compound	symmetry	theory	result	measured
diamond (C)	-	SCC-DFTB+LJ (tight binding)	volume 5.7 Å^3/atom	volume = 5.67 Å³/atom (303 K, diffraction)
MoHfSi	Pnma	PET-OMat-S (machine-learned potential)	ΔEf -0.70 eV per atom	-